DFT results

According to r²SCAN+rVV10, La2YSb2 (P4/mbm) has a net spin moment (with spin-orbit coupling) of 0.86 μB per formula unit.
At the r²SCAN+U level, Sr$_{2}$NiFeO$_{6}$ (Fm$\bar{3}$m, No. 225) shows an interband ε2 (0.5 eV) of 12, an interband ε2 (0.75 eV) of 7.9, an interband ε2 (1 eV) of 7.6, an interband ε2 (1.25 eV) of 8.5, an interband ε2 (1.5 eV) of 6.1 and an interband ε2 (2 eV) of 4.0.
At the r²SCAN level, Y$_{4}$MgIr (F$\bar{4}$3m, No. 216) shows a colour CIELAB (L*) of 80, a colour CIELAB (a*) of -3, a colour CIELAB (b*) of 0.00 and a colour CIELAB (C*) of 3.
According to GW (G0W0@r²SCAN), SnGe3O8 (Immm) has a theoretical band gap of 3.87 eV.
In the lab, BaN2 (C2/c) shows a volume of 18.37 Å³/atom (295 K, diffraction). According to r²SCAN, BaN$_{2}$ (barium diazenide) (I4/mmm, No. 139) has a volume of 18.7 Å³ per atom.
According to r²SCAN+U, In$_{2}$Cr$_{2}$F$_{7}$ (Cmmm, No. 65) has a volume of 14.0 Å³ per atom.
According to r²SCAN, Na$_{4}$SeO$_{5}$ (I4, No. 79) has a nearest neighbours (Se–O) of 1.70 Å and a nearest neighbours (Na–O) of 2.27 Å.
According to r²SCAN+rVV10, Fr$_{2}$SiAs$_{2}$ (Ibam, No. 72) has a field gradient Vzz (Fr) of -14.5 ×10²¹ V/m², a field gradient's asymmetry (Fr) of 0.80, a field gradient Vzz (Si) of -0.35 ×10²¹ V/m², a field gradient's asymmetry (Si) of 0.83, a field gradient Vzz (As) of -16.4 ×10²¹ V/m² and a field gradient's asymmetry (As) of 0.97.
According to r²SCAN, ScPd$_{6}$Sn (P4/mmm, No. 123) has a theoretical band gap with spin-orbit coupling of 0.00 eV.
According to r²SCAN, LaPdAl$_{2}$Ge (I4mm, No. 107) has an interband ε2 (3 eV) of 15 and an interband ε2 (5 eV) of 8.8.
According to r²SCAN + spin-orbit coupling, Cd3MnSe4 (P-43m) has a magnetic anisotropy constant of -0.021 MJ/m³ and a magnetic anisotropy energy of -0.029 meV per magnetic atom.
According to r²SCAN+U, CsMoF$_{4}$ (P2$_{1}$/c, No. 14) has a formation energy of -2.93 eV per atom.